DFT results

Compound; Space group; Case; Method; Remark; Result; experimental value
Ba2Au6SiGe; P4mm; at 6 GPa; r2SCAN; -; volume change -6.947 %; -
PbCoS2; P4/nmm; -; HSE06; doubtful: it includes the strain energy of another functional's geometry; E_f -0.44 eV/atom; -
BaIrGeO6; P312; -; r2SCAN; -; cell volume per atom 14.7 Å^3/atom; -
MgGeO3; P4mm; -; r2SCAN; -; electron effective mass 0.27 m_0; -
Bi4SSe3Te2; R3m; -; rev-vdW-DF2; -; E_f -0.33 eV/atom; -
Hf3TaMn4; P4/mmm; -; PBEsol; doubtful; largest atomic spin magnetic moment 0.650 μ_B; -
Pt2Ag; I4/mmm; -; PBEsol; -; "elastic stiffness constant C13 177.9 GPa; elastic stiffness constant C33 258.6 GPa; elastic stiffness constant C44 69.16 GPa; Poisson's ratio from the Hill-averaged bulk and shear moduli 0.373; aggregate compressional wave velocity VP 4.082 km s⁻¹; vt (polycrystal) 1.838 km s⁻¹"; -
HfGe3O8; P-1; P-1-type order, 46% pairs of dissimilar atoms; HSE06; -; "density 7.379 g/cm^3; average nearest-neighbor distance 1.860 Å; cell parameter a 6.497 Å; lattice constant b 6.779 Å; cell length c 6.983 Å"; -
monoclinic ZnWO4; -; at 20 GPa; HSE06; -; cell volume per atom 10.0 Å^3/atom; ZnWO4 (P2/c) at ambient pressure: volume = 11.03 Å³/atom (diffraction)
PbMg2S3; P3m1; -; AM05; doubtful: it includes the strain energy of another functional's geometry; E_f -0.96 eV/atom; -
Al3SbAs2; P-3m1; P-3m1-type order, 17% pairs of dissimilar atoms; TPSS; -; D(E) averaged from about 0.4 eV below to about 0.4 eV above EF 0.314 states/eV per atom; -
C11b NbSi2; -; +2.25% [100]/[001] shear strain; HSE06; -; computed Eg 0.00 eV; unstrained NbSi2 (P6222): band gap = 0 eV (a metal, no gap)
LiF5; I41/amd; -; r²SCAN+D3(BJ); -; electron effective mass 0.54 m_0; -
ZrTa6C7; C2/m; +3% equibiaxial strain in (001); SCAN; -; D(E) averaged from about 0.4 eV below to about 0.4 eV above EF 0.302 states/eV per atom; -
LaHAt2; R3m; -; HSE06+D3; -; computed Eg 3.63 eV; -
InGa4P4Sb; Imm2; +1% equibiaxial strain in (001); r2SCAN; -; "E_strain 1.743 meV atom⁻¹; mean biaxial stress (tension positive) 1.234 GPa"; -